Computed values

Crystal & Space group & Theory & Cell volume per atom [Å³/atom] & lab value \\
\hline
TlFeBr4 & I41/amd, tetragonal & r2SCAN+U+rVV10 & 36.8 & TlFeBr4 (Pnna): volume = 33.91 Å³/atom (diffraction) \\
Hf2AsN & P63/mmc, hexagonal & r2SCAN & 15.2 & - \\
Ta6Mo5Ni & Immm, orthorhombic & r2SCAN & 16.3 & - \\
C10H16I2N2O2 & P21/c, monoclinic & r2SCAN+rVV10 & 10.6 & - \\
TiNbGe & I4/mmm, tetragonal & r2SCAN & 17.0 & - \\
CsK4CuAs2 & P63/mmc, hexagonal & r2SCAN+rVV10 & 33.9 & - \\
C4H8MnN2O6 & C2/c, monoclinic & r2SCAN+U+rVV10 & 9.7 & volume = 10.30 Å³/atom (110 K, diffraction) \\
Ag8Ga2Al & C2/m, monoclinic & r2SCAN & 16.8 & - \\
CrGePO & P4/nmm, tetragonal & r2SCAN & 17.3 & - \\
Sc11Ni4In9 & Cmmm & r2SCAN & 20.0 & - \\
HfTa5 & Cmmm, orthorhombic & r2SCAN & 18.6 & - \\
Ga27As25N2 & P1, triclinic & r2SCAN & 21.7 & - \\
Mg17Zn11Al & Cm, monoclinic & r2SCAN & 18.3 & - \\
Tl2ScSbTe4 & P2/m & r2SCAN+rVV10 & 32.4 & - \\
KP & P212121 & r2SCAN+rVV10 & 27.2 & volume = 27.59 Å³/atom (diffraction) \\
C26H22MnN12 & P-1, triclinic & r2SCAN+rVV10 & 10.1 & - \\
Zr4PtAu & P4/mcc, tetragonal & r2SCAN & 20.8 & - \\
YNi12 & I4/mmm, tetragonal & r2SCAN & 11.8 & - \\
NbSn2 & Fddd, orthorhombic & r2SCAN & 22.5 & volume = 22.19 Å³/atom (diffraction) \\
CuInHfSe3 & P21/m, monoclinic & r2SCAN & 24.3 & - \\
Li2FeI4 & P-42m, tetragonal & r2SCAN+U+rVV10 & 34.5 & - \\
Nd2AlVO6 & P21/c, monoclinic & r2SCAN+U & 11.3 & - \\
TaNi3Se4 & P-43m, cubic & r2SCAN & 21.0 & - \\
Zn2CoBr6 & Ibam & r2SCAN+U+rVV10 & 30.2 & - \\
DyWB4 & Pbam, orthorhombic & r2SCAN & 10.6 & - \\
CrMnRhZn & F-43m, cubic & r2SCAN & 13.9 & - \\
MgIr2Al2 & P4/mbm & r2SCAN & 14.9 & - \\
CrMn6Ge6 & P6/mmm, hexagonal & r2SCAN & 14.1 & - \\
CsTlCuF6 & Imma & r2SCAN & 17.7 & - \\
Rh2Zn5 & R-3m, rhombohedral & r2SCAN & 13.7 & - \\
RbTlVCl4 & I4mm, tetragonal & r2SCAN+U+rVV10 & 27.5 & - \\
V3PtC & Imma, orthorhombic & r2SCAN & 12.4 & - \\